Within r²SCAN, BiO5PPb (space group P-1, triclinic) (at 300 K) is found to have a lattice thermal conductivity along the a axis of 1.2 W m⁻¹ K⁻¹, a κ_L,b of 1.2 W m⁻¹ K⁻¹ and a κ_ph ∥ c of 1.5 W m⁻¹ K⁻¹.
Within r2SCAN+rVV10, STe4Zn5 (space group Imm2, orthorhombic) (at 300 K) is found to have a lattice thermal conductivity of 9.0 W m⁻¹ K⁻¹, a lattice thermal conductivity without isotope scattering of 9.3 W m⁻¹ K⁻¹, a κ_lat (grain size 100 nm) of 3.8 W m⁻¹ K⁻¹, a lattice thermal diffusivity (D_lat) of 6.0 mm²/s, an isochoric heat capacity per unit volume of 1.51 MJ/(m³ K) and a heat-capacity-weighted anharmonic phonon linewidth as a percentage of frequency of 1.3.
Within r²SCAN, SrAl2O4 (space group P63) (at 600 K) is found to have a lattice thermal conductivity of 1.4 W m⁻¹ K⁻¹, a lattice thermal conductivity without isotope scattering of 1.4 W m⁻¹ K⁻¹, a κ_lat (grain size 100 nm) of 1.4 W m⁻¹ K⁻¹, a lattice thermal diffusivity (D_lat) of 0.52 mm²/s, an isochoric heat capacity per unit volume of 2.70 MJ/(m³ K) and a heat-capacity-weighted anharmonic phonon linewidth as a percentage of frequency of 7.3.
F5O2Y3 (space group Pnma, orthorhombic) (at 300 K) was studied in r²SCAN, where its lattice thermal conductivity equals 2.9 W m⁻¹ K⁻¹, its lattice thermal conductivity without isotope scattering equals 2.9 W m⁻¹ K⁻¹, its κ_lat (grain size 100 nm) equals 2.4 W m⁻¹ K⁻¹, its lattice thermal diffusivity (D_lat) equals 1.1 mm²/s, its isochoric heat capacity per unit volume equals 2.68 MJ/(m³ K) and its heat-capacity-weighted anharmonic phonon linewidth as a percentage of frequency equals 3.0.
Within r2SCAN+rVV10, Zn2In2S5 (space group R3m) (at 300 K) is found to have a lattice thermal conductivity along the a axis of 4.1 W m⁻¹ K⁻¹, a κ_L,b of 4.1 W m⁻¹ K⁻¹ and a κ_ph ∥ c of 1.9 W m⁻¹ K⁻¹.
F6Mn3S2Si (space group C2, monoclinic) (at 300 K) was studied in r2SCAN+U, where its lattice thermal conductivity along the a axis equals 1.1 W m⁻¹ K⁻¹, its κ_L,b equals 1.0 W m⁻¹ K⁻¹ and its κ_ph ∥ c equals 1.8 W m⁻¹ K⁻¹.
Within r²SCAN, NiAs-type AlP (space group P63/mmc) (at 600 K) (remark: metallic, and in good metals electrons carry most of the heat; by r2SCAN, their part is 21 W/(m K) at 300 K; the lattice part leaves out scattering by electrons, so may be too high) is found to have a lattice thermal conductivity along the a axis of 3.5 W m⁻¹ K⁻¹, a κ_L,b of 3.5 W m⁻¹ K⁻¹ and a κ_ph ∥ c of 4.8 W m⁻¹ K⁻¹.
Within r²SCAN, H4Na2Pt (space group I4/mmm, tetragonal) (at 300 K) is found to have a lattice thermal conductivity of 3.5 W m⁻¹ K⁻¹, a lattice thermal conductivity without isotope scattering of 3.5 W m⁻¹ K⁻¹, a κ_lat (grain size 100 nm) of 2.8 W m⁻¹ K⁻¹, a lattice thermal diffusivity (D_lat) of 1.9 mm²/s, an isochoric heat capacity per unit volume of 1.87 MJ/(m³ K) and a heat-capacity-weighted anharmonic phonon linewidth as a percentage of frequency of 7.2.
GaO4Ta (space group C2/m, monoclinic) (at 600 K) was studied in r²SCAN, where its lattice thermal conductivity equals 4.5 W m⁻¹ K⁻¹, its lattice thermal conductivity without isotope scattering equals 4.5 W m⁻¹ K⁻¹, its κ_lat (grain size 100 nm) equals 3.1 W m⁻¹ K⁻¹, its lattice thermal diffusivity (D_lat) equals 1.5 mm²/s, its isochoric heat capacity per unit volume equals 3.04 MJ/(m³ K) and its heat-capacity-weighted anharmonic phonon linewidth as a percentage of frequency equals 5.2.
AsInSr (space group Pnma, orthorhombic) (at 300 K) was studied in r2SCAN+rVV10 (remark: metallic, and in good metals electrons carry most of the heat; the lattice part leaves out scattering by electrons, so may be too high), where its lattice thermal conductivity along the a axis equals 1.2 W m⁻¹ K⁻¹, its κ_L,b equals 2.5 W m⁻¹ K⁻¹ and its κ_ph ∥ c equals 1.5 W m⁻¹ K⁻¹.
orthorhombic-I ZrO2 (space group Pbca) (at 300 K) was studied in r²SCAN, where its lattice thermal conductivity along the a axis equals 9.7 W m⁻¹ K⁻¹, its κ_L,b equals 9.1 W m⁻¹ K⁻¹ and its κ_ph ∥ c equals 7.5 W m⁻¹ K⁻¹. When ZrO2 (phase not stated) is measured, the thermal conductivity is 2.1 W/(m K) (ceramic, 298 K) and the thermal conductivity is 2 W/(m K) (273 to 1473 K).
Within r²SCAN, orthorhombic AlHoO3 (at 600 K) is found to have a lattice thermal conductivity along the a axis of 4.8 W m⁻¹ K⁻¹, a κ_L,b of 5.9 W m⁻¹ K⁻¹ and a κ_ph ∥ c of 5.6 W m⁻¹ K⁻¹.
Within r2SCAN+rVV10, BaCa2Te3 (space group P-3m1, trigonal) (at 300 K) is found to have a lattice thermal conductivity of 4.2 W m⁻¹ K⁻¹, a lattice thermal conductivity without isotope scattering of 4.4 W m⁻¹ K⁻¹, a κ_lat (grain size 100 nm) of 2.9 W m⁻¹ K⁻¹, a lattice thermal diffusivity (D_lat) of 3.7 mm²/s, an isochoric heat capacity per unit volume of 1.14 MJ/(m³ K) and a heat-capacity-weighted anharmonic phonon linewidth as a percentage of frequency of 1.4.
BFS (space group P21/m, monoclinic) (at 600 K) was studied in r2SCAN+rVV10, where its κ_L,b equals 7.5 W m⁻¹ K⁻¹.
Within r2SCAN+U, FeMgO4Sc (space group Imma, orthorhombic) (at 300 K) is found to have a lattice thermal conductivity along the a axis of 23 W m⁻¹ K⁻¹, a κ_L,b of 27 W m⁻¹ K⁻¹ and a κ_ph ∥ c of 23 W m⁻¹ K⁻¹.
Within r²SCAN, BNd3O9W (space group P63, hexagonal) (at 300 K) is found to have a lattice thermal conductivity of 2.7 W m⁻¹ K⁻¹, a lattice thermal conductivity without isotope scattering of 2.8 W m⁻¹ K⁻¹, a κ_lat (grain size 100 nm) of 2.0 W m⁻¹ K⁻¹, a lattice thermal diffusivity (D_lat) of 1.2 mm²/s, an isochoric heat capacity per unit volume of 2.34 MJ/(m³ K) and a heat-capacity-weighted anharmonic phonon linewidth as a percentage of frequency of 2.4.
GaNbPt (space group F-43m, cubic) (at 300 K) was studied in r²SCAN, where its lattice thermal conductivity equals 26 W m⁻¹ K⁻¹, its lattice thermal conductivity without isotope scattering equals 27 W m⁻¹ K⁻¹, its κ_lat (grain size 100 nm) equals 13 W m⁻¹ K⁻¹, its lattice thermal diffusivity (D_lat) equals 12 mm²/s, its isochoric heat capacity per unit volume equals 2.13 MJ/(m³ K) and its heat-capacity-weighted anharmonic phonon linewidth as a percentage of frequency equals 0.29.
Within r²SCAN, SSeZn2 (space group P3m1, trigonal) (at 300 K) is found to have a lattice thermal conductivity along the a axis of 18 W m⁻¹ K⁻¹, a κ_L,b of 18 W m⁻¹ K⁻¹ and a κ_ph ∥ c of 18 W m⁻¹ K⁻¹.
Within r²SCAN, CuDy2O14S2Te2 (space group P-1, triclinic) (at 600 K) is found to have a lattice thermal conductivity of 1.3 W m⁻¹ K⁻¹, a lattice thermal conductivity without isotope scattering of 1.3 W m⁻¹ K⁻¹, a κ_lat (grain size 100 nm) of 1.2 W m⁻¹ K⁻¹, a lattice thermal diffusivity (D_lat) of 0.48 mm²/s, an isochoric heat capacity per unit volume of 2.77 MJ/(m³ K) and a heat-capacity-weighted anharmonic phonon linewidth as a percentage of frequency of 5.8.
Pd9Si2 (space group Pnma, orthorhombic) (at 300 K) was studied in r²SCAN (remark: metallic, and in good metals electrons carry most of the heat; the lattice part leaves out scattering by electrons, so may be too high), where its lattice thermal conductivity equals 1.4 W m⁻¹ K⁻¹, its lattice thermal conductivity without isotope scattering equals 1.4 W m⁻¹ K⁻¹, its κ_lat (grain size 100 nm) equals 1.2 W m⁻¹ K⁻¹, its lattice thermal diffusivity (D_lat) equals 0.53 mm²/s, its isochoric heat capacity per unit volume equals 2.68 MJ/(m³ K) and its heat-capacity-weighted anharmonic phonon linewidth as a percentage of frequency equals 3.8.
Within r²SCAN, Ba2In2O5 (space group C2/m) (at 300 K) is found to have a lattice thermal conductivity of 3.0 W m⁻¹ K⁻¹, a lattice thermal conductivity without isotope scattering of 3.0 W m⁻¹ K⁻¹, a κ_lat (grain size 100 nm) of 2.3 W m⁻¹ K⁻¹, a lattice thermal diffusivity (D_lat) of 1.4 mm²/s, an isochoric heat capacity per unit volume of 2.07 MJ/(m³ K) and a heat-capacity-weighted anharmonic phonon linewidth as a percentage of frequency of 4.0.
Within r2SCAN+rVV10, CuF12Pt2 (space group P-1, triclinic) (at 300 K) is found to have a lattice thermal conductivity of 2.1 W m⁻¹ K⁻¹, a lattice thermal conductivity without isotope scattering of 2.1 W m⁻¹ K⁻¹, a κ_lat (grain size 100 nm) of 1.7 W m⁻¹ K⁻¹, a lattice thermal diffusivity (D_lat) of 0.75 mm²/s, an isochoric heat capacity per unit volume of 2.82 MJ/(m³ K) and a heat-capacity-weighted anharmonic phonon linewidth as a percentage of frequency of 3.0.
Ba3OSi (space group Pnma, orthorhombic) (at 300 K) was studied in r2SCAN+rVV10, where its lattice thermal conductivity along the a axis equals 1.4 W m⁻¹ K⁻¹, its κ_L,b equals 1.5 W m⁻¹ K⁻¹ and its κ_ph ∥ c equals 1.6 W m⁻¹ K⁻¹. Measurements on Ba3OSi (Pnma) find a thermal conductivity of 1 W/(m K) (polycrystal, 87% dense, 300 K, less the electrons' part, laser flash).
Within r²SCAN, AlNiS7Sm3 (space group P63, hexagonal) (at 300 K) is found to have a lattice thermal conductivity of 1.8 W m⁻¹ K⁻¹, a lattice thermal conductivity without isotope scattering of 1.8 W m⁻¹ K⁻¹, a κ_lat (grain size 100 nm) of 1.3 W m⁻¹ K⁻¹, a lattice thermal diffusivity (D_lat) of 1.0 mm²/s, an isochoric heat capacity per unit volume of 1.77 MJ/(m³ K) and a heat-capacity-weighted anharmonic phonon linewidth as a percentage of frequency of 2.0.
Within r²SCAN, Ca2O5Te (space group C2/c, monoclinic) (at 600 K) is found to have a lattice thermal conductivity of 2.7 W m⁻¹ K⁻¹, a lattice thermal conductivity without isotope scattering of 2.7 W m⁻¹ K⁻¹, a κ_lat (grain size 100 nm) of 2.4 W m⁻¹ K⁻¹, a lattice thermal diffusivity (D_lat) of 0.94 mm²/s, an isochoric heat capacity per unit volume of 2.89 MJ/(m³ K) and a heat-capacity-weighted anharmonic phonon linewidth as a percentage of frequency of 5.3.
Within r²SCAN, Ca2O4Ti (space group Fddd, orthorhombic) (at 300 K) is found to have a lattice thermal conductivity of 5.2 W m⁻¹ K⁻¹, a lattice thermal conductivity without isotope scattering of 5.2 W m⁻¹ K⁻¹, a κ_lat (grain size 100 nm) of 4.0 W m⁻¹ K⁻¹, a lattice thermal diffusivity (D_lat) of 2.3 mm²/s, an isochoric heat capacity per unit volume of 2.25 MJ/(m³ K) and a heat-capacity-weighted anharmonic phonon linewidth as a percentage of frequency of 2.7.
Ba2Sb2Zn (space group Cmc21, orthorhombic) (at 300 K) was studied in r2SCAN+rVV10, where its lattice thermal conductivity along the a axis equals 1.2 W m⁻¹ K⁻¹, its κ_L,b equals 0.52 W m⁻¹ K⁻¹ and its κ_ph ∥ c equals 0.79 W m⁻¹ K⁻¹.
Within r²SCAN, AlCuGeSe4 (space group I-4, tetragonal) (at 300 K) is found to have a lattice thermal conductivity along the a axis of 6.7 W m⁻¹ K⁻¹, a κ_L,b of 6.7 W m⁻¹ K⁻¹ and a κ_ph ∥ c of 7.5 W m⁻¹ K⁻¹.
Al4As4CdS (space group R3m, rhombohedral) (at 600 K) was studied in r²SCAN, where its lattice thermal conductivity equals 8.5 W m⁻¹ K⁻¹, its lattice thermal conductivity without isotope scattering equals 8.5 W m⁻¹ K⁻¹, its κ_lat (grain size 100 nm) equals 5.3 W m⁻¹ K⁻¹, its lattice thermal diffusivity (D_lat) equals 4.9 mm²/s, its isochoric heat capacity per unit volume equals 1.73 MJ/(m³ K) and its heat-capacity-weighted anharmonic phonon linewidth as a percentage of frequency equals 1.4.
Ga7Te10 (space group R32, rhombohedral) (at 600 K) was studied in r2SCAN+rVV10, where its lattice thermal conductivity along the a axis equals 0.54 W m⁻¹ K⁻¹, its κ_L,b equals 0.54 W m⁻¹ K⁻¹ and its κ_ph ∥ c equals 0.77 W m⁻¹ K⁻¹.
Ba3FeO6Rh (space group R-3c, rhombohedral) (at 600 K) was studied in r2SCAN+U, where its lattice thermal conductivity equals 2.6 W m⁻¹ K⁻¹, its lattice thermal conductivity without isotope scattering equals 2.6 W m⁻¹ K⁻¹, its κ_lat (grain size 100 nm) equals 2.2 W m⁻¹ K⁻¹, its lattice thermal diffusivity (D_lat) equals 0.99 mm²/s, its isochoric heat capacity per unit volume equals 2.63 MJ/(m³ K) and its heat-capacity-weighted anharmonic phonon linewidth as a percentage of frequency equals 5.5.
SrScAsH2 (space group Cmcm) (at 300 K) was studied in r²SCAN, where its lattice thermal conductivity along the a axis equals 14 W m⁻¹ K⁻¹, its κ_L,b equals 7.6 W m⁻¹ K⁻¹ and its κ_ph ∥ c equals 11 W m⁻¹ K⁻¹.